r2SCAN+rVV10+SOC predicts that Ti2Zr3N5 (space group R-3m) has a density of states within about 0.2 eV of the Fermi level of 0.369 states/eV per atom.
GGA-PBEsol predicts that orthorhombic HfReS2Te2 (space group Imm2, orthorhombic) (+2% biaxial strain parallel to (001)) has a density of states within about 0.4 eV of the Fermi level of 0.494 states/eV per atom.
GGA-PBE predicts that a two-dimensional crystal of WMoTe4 has an ionization potential of 4.78 eV.
GGA-PBEsol gives rhombohedral CuAlNBr (space group R3m, rhombohedral) a density of states within about 0.2 eV of the Fermi level of 0.387 states/eV per atom and a mean Fermi velocity of 3.271 10⁵ m/s.
GGA-PBEsol predicts that tetragonal Sr2HfTiO6 (space group P4/m, tetragonal) (ε_[001] = -1%, uniaxial) has a lattice constant a of 5.612 Å, a lattice constant c of 4.013 Å, a density of 6.538 g/cm³, a mean distance to the nearest neighbour of 2.101 Å, a shortest distance from Sr to its first shell of neighbours of 2.613 Å and a longest distance from Sr to its first shell of neighbours of 3.050 Å.
SevenNet-0 (machine-learned potential) predicts that IrCo2Al (space group P4/mmm) (remark: doubtful: it relaxed to a cell whose proportions differ from the given one's by over 8%; without LO-TO splitting) has a highest zone-center phonon frequency of 358 cm⁻¹.
GGA-PBEsol gives chalcopyrite copper aluminium diselenide (-1.5% biaxial strain parallel to (001)) a strain normal to the (001) plane of 1.862 %.
GGA-PBE gives rhombohedral Sc2GaAlN4 (space group R3m, rhombohedral) (at 6 GPa) a volume of 10.1 Å³ per atom.
In experiments on unstrained HfO2 (monoclinic, P21/c), the smallest direct gap is 5.61 eV (powder, 300 K, diffuse reflectance). HSE06@PBE gives m-hafnia (+1.5% biaxial strain parallel to (001)) a calculated smallest direct gap of 5.901 eV.
GGA-PBEsol gives Sc2Si2O7 (space group C2/m) (on the lattice of Er2Si2O7) a calculated smallest direct gap of 4.024 eV.
r²SCAN predicts that ZnTe (space group P6422) has a lowest optical phonon at the zone centre (negative if imaginary) of 52.83 cm⁻¹.
DFT-LDA gives rhombohedral Mn2HfTiO6 (space group R3, rhombohedral) (+0.5% biaxial strain parallel to (0001)) a net magnetic moment of 0.00 μB per atom.
SevenNet-l3i5 (machine-learned potential) gives Li3Ag3I5Br (space group P3m1) a formation energy of -0.80 eV per atom.
PBEsol+D3(BJ) gives monoclinic Bi2In2Se3Te3 (space group Cm, monoclinic) (remark: doubtful: it includes the strain energy of another functional's geometry) a formation energy of -0.20 eV per atom.
In the lab, ZrSi (Pnma) shows a = 6.993, b = 3.784, c = 5.3 Å (powder, Debye-Scherrer XRD, on the paper's own axes) and a density of 5.65 g/cm³ (FeB type, x-ray). GGA-PBEsol gives alpha-zirconium monosilicide a lattice constant a of 6.948 Å, a lattice constant b of 3.775 Å, a lattice constant c of 5.279 Å, a density of 5.723 g/cm³, a mean distance to the nearest neighbour of 2.589 Å and a shortest distance from Si to its first shell of neighbours of 2.458 Å.
HSE predicts that a two-dimensional crystal of PtPdSe2S2 (in-plane ε_xx = ε_yy = +1.6%) has an ionization potential of 6.17 eV.